Computed values

Formula  Symmetry  measured  Functional  Remark  Result
Mn<sub>3</sub>CoSi  #198  -  r2SCAN  -  shortest Co–Si bond length 2.34 angstrom; shortest Mn–Si bond length 2.57 angstrom
LiNiPt<sub>2</sub>  #65  -  r2SCAN  -  shortest Li–Pt bond length 2.60 angstrom; shortest Ni–Pt bond length 2.60 angstrom
TlOH  P21  -  r²SCAN+rVV10  -  ⟨V<sub>Bader</sub>⟩(Tl) 28.9 Å³; ⟨V<sub>Bader</sub>⟩(O) 16.0 Å³; ⟨V<sub>Bader</sub>⟩(H) 3.0 Å³
La6Rh2Ir  P21/c  -  r2SCAN  -  N(E<sub>F</sub>) including spin-orbit coupling 1.03 per eV per atom; SOC-corrected cohesive energy 5.04 eV/atom
SrAg2PuCl8  P-1  -  r²SCAN+rVV10  -  mean atomic volume 27.3 Å³/atom
tetragonal SnO  -  smallest direct gap 2.27 eV, band gap 0.7 eV  HSE06  -  calculated min. direct gap 2.58 eV; bandgap calculated with spin–orbit coupling (SOC) 0.27 eV; calculated minimum vertical band gap in the presence of SOC 2.58 eV
CaRu<sub>2</sub>Zn<sub>3</sub>  #191  -  r2SCAN  -  zz component of the Ca electric-field-gradient tensor in its principal axis system 5.99 ×10²¹ V/m²; (V<sub>xx</sub> − V<sub>yy</sub>)/V<sub>zz</sub> at the Ca site 0.00; Ca quadrupolar coupling magnitude 5.91 MHz; highest-frequency Ca NQR line 1.27 MHz; zz component of the Ru electric-field-gradient tensor in its principal axis system -8.68 ×10²¹ V/m²; (V<sub>xx</sub> − V<sub>yy</sub>)/V<sub>zz</sub> at the Ru site 0.00
PrMgNi4  F-43m  -  r2SCAN  metallic, and in good metals electrons carry most of the heat  K/μ 2.35; speed of sound (longitudinal) 5.06 km s⁻¹; shear sound velocity 2.64 km s⁻¹; mean acoustic wave velocity 2.95 km s⁻¹; θ<sub>Debye</sub> 359 K; amorphous limit of the lattice thermal conductivity 0.96 W/mK